r2SCAN run on TiRh4Al3 (space group I4/mmm) finished: energy of formation = -1.11 eV/atom
r2SCAN run on orthorhombic Tl2Cu6Te7 (space group Immm) finished: energy of formation = -0.11 eV/atom
r2SCAN run on orthorhombic CoNiSi (space group Pnma) finished: energy of formation = -0.41 eV/atom
r2SCAN run on rhombohedral Y2Co15Ga2 (space group R-3m) finished: energy of formation = -0.09 eV/atom
r2SCAN run on hexagonal LiCaBi (space group P63/mmc) finished: energy of formation = -0.94 eV/atom
PBE run on ScO (space group Fm-3m) finished: energy of formation = -2.88 eV/atom
r2SCAN run on rhombohedral LiCaF3 (space group R3c) finished: energy of formation = -3.74 eV/atom
PBEsol run on orthorhombic K2CoSe2 (space group Immm) finished: energy of formation = -0.69 eV/atom
r2SCAN run on cubic Sm3PbN (space group Pm-3m) finished: energy of formation = -1.09 eV/atom
r2SCAN run on orthorhombic SrCaMn2O6 (space group Pmn21) finished: energy of formation = -2.59 eV/atom
r2SCAN run on Na6Si2O7 (space group C2) finished: energy of formation = -2.33 eV/atom; vs experiment: Na6Si2O7 (phase not stated): formation enthalpy = -3583 kJ/mol (298 K)
r2SCAN run on trigonal Rh2Pt5B (space group P3m1) finished: energy of formation = -0.12 eV/atom
r²SCAN+U+rVV10 run on monoclinic Zn3Mn2F12 (space group C2/m) finished: energy of formation = -2.65 eV/atom
PBE run on hexagonal TiSi2 (space group P6422) finished: energy of formation = -0.55 eV/atom; vs experiment: TiSi2 (Fddd): formation enthalpy = -160 kJ/mol, or -0.554 eV/atom (mass spectrometry)
r2SCAN run on KCeO2 (space group R-3m) finished: energy of formation = -2.88 eV/atom
r2SCAN run on Hf2TiB4 (space group Immm) finished: energy of formation = -0.89 eV/atom